Simulation summary

[B3LYP] InAlAsBi (R3m): calculated band gap = 0.36 eV
[r²SCAN] MgHfO3 (I4/mcm): calculated band gap = 2.75 eV
[PBE] InCuBr3 (P21/c): calculated band gap = 0.00 eV
[RPBE] In4SbP3 (P-43m) (remark: doubtful: the gap is so narrow that the bands may be crossed or inverted): calculated band gap = 0.09 eV
[LDA] CdI2-type FeBr2, -0.5% uniaxial strain along [11-20]: calculated band gap = 0.00 eV
[revTPSS] Zr2CN (Pmmn): calculated band gap = 0.00 eV
[GLLB-SC] ordered Sc0.5In0.5N (R-3m), -0.75% biaxial strain in the (0001) plane: calculated band gap = 3.60 eV
[HSE06] SiGe (P-6m2), +1% uniaxial strain along [11-20]: calculated band gap = 0.90 eV [experiment: Si0.5Ge0.5 (alloy, amorphous): optical gap = 1.45 eV (film, hydrogenated a-Si,Ge:H, about 50 at.% Ge, glow discharge, Tauc plot)]
[HSE06] La2BiAlO6 (P4/mmm): calculated band gap = 0.00 eV
[HSE06] HfTe2I2, freestanding sheet: calculated band gap = 1.85 eV
[mBJ] ordered Sn0.5Si0.5O2 (P63): calculated band gap = 5.19 eV
[r²SCAN] ScNbO4 (Cmmm): calculated band gap = 2.55 eV [experiment: ScNbO4 (monoclinic wolframite-type, P2/c): band gap = 4.8 eV (powder, UV-vis diffuse reflectance)]
[r²SCAN] TaNb3O8 (C2/m), at 5 GPa: calculated band gap = 0.00 eV
[WC] Ta5MoC6 (Cmmm): calculated band gap = 0.00 eV
[HSE03] HfPtS2Se2 (P2/m), +2.25% shear strain between [001] and [010]: calculated band gap = 0.87 eV
[PBEsol+SOC] Pb4GeSn3 (P2), -2% uniaxial strain along [001]: calculated band gap = 0.00 eV
[PBE+D3(BJ)] Fe4AsPCl2 (P4mm), +1% biaxial strain in the (001) plane: calculated band gap = 0.00 eV
[PBEsol] ScInGa2O6 (R3), -2% uniaxial strain along [1-100]: calculated band gap = 2.79 eV
[PBE] Ti3MoSi3Ge (Pm), -2% biaxial strain in the (001) plane: calculated band gap = 0.00 eV
[r²SCAN] ordered Hg0.25Zn0.75S0.75Te0.25 (Cm), -1.5% uniaxial strain along [001]: calculated band gap = 0.50 eV
[r²SCAN] ZrSiO4 (Cmmm): calculated band gap = 1.93 eV [experiment: ZrSiO4 (body-centred tetragonal, I41/amd): band gap = 6.5 eV (approximate)]
[HSE06@PBE] AsSbSeTe2 (R3m) (remark: doubtful: the step to a band edge, which was taken from another method's bands, may not hold here): calculated band gap = 0.25 eV
[GLLB-SC] InAlPAs (R3m), +1% biaxial strain in the (0001) plane: calculated band gap = 1.72 eV
[GW (G₀W₀@PBE)] zinc-blende BP (F-43m): calculated band gap = 1.92 eV [experiment: band gap = 2.1 eV]